Computed values

At the PBE level, body-centered cubic elemental tantalum shows a D(E) averaged from about 0.2 eV below to about 0.2 eV above E_F of 1.354 states/eV per atom and a Fermi-surface average of v_F of 5.860 10⁵ m/s. At the PBE level, ordered Si0.5Sn0.5 (space group No. 8) (+2% equibiaxial strain in (010), other strain components zero) shows a D(E) averaged from about 0.2 eV below to about 0.2 eV above E_F of 0.068 states/eV per atom, an elastic strain energy of 8.703 meV/atom and a direction-averaged in-plane stress σ_ip (positive for tension) of 2.337 GPa. At the rSCAN level, chromium(III) vanadate (space group No. 65) (initial space group Cmmm) shows a D(E) averaged from about 0.2 eV below to about 0.2 eV above E_F of 0.334 states/eV per atom, a degree of spin polarisation around E_F of 100 % and a maximum spin magnetic moment on a single atom of 2.494 μB. As measured, CrVO4 (Cmcm) has an ordered moment of 2.1 μB (powder, for Cr, 4.2 K, low-resolution neutron diffraction). According to PBE, NiCu (space group No. 65) (pressure: 6 GPa) (remark: doubtful) has a D(E) averaged from about 0.2 eV below to about 0.2 eV above E_F of 0.874 states/eV per atom. According to PBE, V6FeGe (space group No. 200) has a D(E) averaged from about 0.2 eV below to about 0.2 eV above E_F of 0.969 states/eV per atom. At the PBEsol level, VFeSi (space group No. 216) shows a D(E) averaged from about 0.2 eV below to about 0.2 eV above E_F of 1.380 states/eV per atom and a Fermi-surface average of v_F of 2.234 10⁵ m/s. At the vdW-DF-cx level, wolfram shows a D(E) averaged from about 0.2 eV below to about 0.2 eV above E_F of 0.464 states/eV per atom, a Fermi-surface average of v_F of 8.280 10⁵ m/s, a Voigt–Reuss–Hill shear modulus of 159.6 GPa, a modulus of elasticity (Hill average) of 412.3 GPa, an elastic stiffness coefficient c11 of 551.0 GPa and an elastic stiffness coefficient c12 of 219.6 GPa. When it is measured, the shear modulus is 160.6 GPa (bcc), the Young's modulus is 407 GPa (bcc, 293 K), the C11 is 512.6 GPa (single crystal, 293 K, ultrasonic) and the C12 is 198 GPa (bcc, single crystal, 298 K). According to optB88-vdW, potassium hexafluoroiridate(IV) (space group No. 164) has a D(E) averaged from about 0.2 eV below to about 0.2 eV above E_F of 0.741 states/eV per atom, a degree of spin polarisation around E_F of -97.50 % and a maximum spin magnetic moment on a single atom of 0.662 μB. At the r2SCAN level, PdB (space group No. 62) (remark: doubtful: it relaxed to a cell whose proportions differ from the given one's by over 8%) shows a D(E) averaged from about 0.2 eV below to about 0.2 eV above E_F of 0.332 states/eV per atom. At the PBE level, Sc3V3Bi2 (space group No. 38) (pressure: 1 GPa) (remark: doubtful) shows a D(E) averaged from about 0.2 eV below to about 0.2 eV above E_F of 1.165 states/eV per atom. According to PBEsol, rhombohedral elemental antimony (pressure: 2 GPa) (remark: doubtful) has a D(E) averaged from about 0.2 eV below to about 0.2 eV above E_F of 0.099 states/eV per atom. At the r2SCAN level, SmSbTe (space group P4/nmm) shows a D(E) averaged from about 0.2 eV below to about 0.2 eV above E_F of 1.244 states/eV per atom, a degree of spin polarisation around E_F of 67.72 % and a maximum spin magnetic moment on a single atom of 5.148 μB. According to r2SCAN, Pd3Au3Sn2 (space group R-3m) (on the lattice of Co3Au3Sn2) has a D(E) averaged from about 0.2 eV below to about 0.2 eV above E_F of 0.323 states/eV per atom. At the PW91 level, bct indium metal (+3.6% equibiaxial strain in (001), other strain components zero) shows a D(E) averaged from about 0.2 eV below to about 0.2 eV above E_F of 0.505 states/eV per atom and a Fermi-surface average of v_F of 13.12 10⁵ m/s. According to TPSS, HfMoCN (space group No. 156) ((0001) in-plane biaxial strain of -1.5%) has a D(E) averaged from about 0.2 eV below to about 0.2 eV above E_F of 0.321 states/eV per atom and a Fermi-surface average of v_F of 3.987 10⁵ m/s. At the PBE level, MoTi2N3 (space group No. 164) shows a D(E) averaged from about 0.2 eV below to about 0.2 eV above E_F of 0.525 states/eV per atom, a Voigt–Reuss–Hill shear modulus of 145.8 GPa, a modulus of elasticity (Hill average) of 375.6 GPa, an elastic stiffness coefficient c11 of 477.0 GPa, an elastic stiffness coefficient c12 of 169.2 GPa and an elastic stiffness coefficient c13 of 232.4 GPa. At the rSCAN level, VPtNi (space group Imm2) shows a D(E) averaged from about 0.2 eV below to about 0.2 eV above E_F of 0.803 states/eV per atom and a Fermi-surface average of v_F of 3.629 10⁵ m/s. According to PBEsol, Sr2Fe2O5 (space group No. 123) (without spin polarization) has a D(E) averaged from about 0.2 eV below to about 0.2 eV above E_F of 1.489 states/eV per atom. According to LDA, LaTiO2Te (space group No. 123) has a D(E) averaged from about 0.2 eV below to about 0.2 eV above E_F of 0.438 states/eV per atom. According to PBEsol, GdMg2 (space group No. 227) has a D(E) averaged from about 0.2 eV below to about 0.2 eV above E_F of 1.232 states/eV per atom and a maximum spin magnetic moment on a single atom of 6.847 μB. According to PBE, ZrSe2 (space group P-3m1) (at 2 GPa) (remark: doubtful) has a D(E) averaged from about 0.2 eV below to about 0.2 eV above E_F of 0.097 states/eV per atom. According to LDA, CoPb (space group Pm-3m) has a D(E) averaged from about 0.2 eV below to about 0.2 eV above E_F of 1.086 states/eV per atom, a Fermi-surface average of v_F of 2.795 10⁵ m/s, a degree of spin polarisation around E_F of -47.83 % and a maximum spin magnetic moment on a single atom of 0.789 μB. At the PBEsol level, δ′-dititanium nitride ((100) in-plane biaxial strain of +2%) shows a D(E) averaged from about 0.2 eV below to about 0.2 eV above E_F of 0.412 states/eV per atom, an elastic strain energy of 11.49 meV/atom and a direction-averaged in-plane stress σ_ip (positive for tension) of 7.381 GPa. According to r2SCAN+D3(BJ), NbPtTe4 (space group P2/m) has a D(E) averaged from about 0.2 eV below to about 0.2 eV above E_F of 0.603 states/eV per atom. According to PBE, PtNiCu2Al4 (space group Pmmm) (-2% biaxial strain in the (001) plane) has a D(E) averaged from about 0.2 eV below to about 0.2 eV above E_F of 0.258 states/eV per atom, an elastic strain energy of 2.960 meV/atom and a direction-averaged in-plane stress σ_ip (positive for tension) of -1.391 GPa. According to optB86b-vdW, ZrBrCl (space group No. 129) (constrained to the TiBrCl lattice) has a D(E) averaged from about 0.2 eV below to about 0.2 eV above E_F of 1.540 states/eV per atom. At the PBEsol level, Os2CdZn4Ga (space group No. 166) (pressure: 16 GPa) shows a D(E) averaged from about 0.2 eV below to about 0.2 eV above E_F of 0.359 states/eV per atom. At the PBE level, Hf3WC4 (space group No. 166) ((11-20) in-plane biaxial strain of -1.2%) shows a D(E) averaged from about 0.2 eV below to about 0.2 eV above E_F of 0.216 states/eV per atom, an elastic strain energy of 6.601 meV/atom and a direction-averaged in-plane stress σ_ip (positive for tension) of -7.457 GPa. According to rSCAN, RuNi3CuAl5 (space group P4mm) has a D(E) averaged from about 0.2 eV below to about 0.2 eV above E_F of 0.304 states/eV per atom. According to r2SCAN, GeSiCSn (space group No. 156) (uniaxial strain ε = -2.4% along [11-20]) has a D(E) averaged from about 0.2 eV below to about 0.2 eV above E_F of 0.050 states/eV per atom. At the optB88-vdW level, ScV2N2Br (space group No. 187) (+4.5% uniaxial deformation along [1-100], cell otherwise fixed) shows a D(E) averaged from about 0.2 eV below to about 0.2 eV above E_F of 0.893 states/eV per atom, an elastic strain energy of 19.91 meV/atom and a uniaxial stress (tension positive) of 10.18 GPa. According to PBE, palladium ditelluride (space group No. 164) (pressure: 6 GPa) has a D(E) averaged from about 0.2 eV below to about 0.2 eV above E_F of 0.463 states/eV per atom and a Fermi-surface average of v_F of 7.047 10⁵ m/s.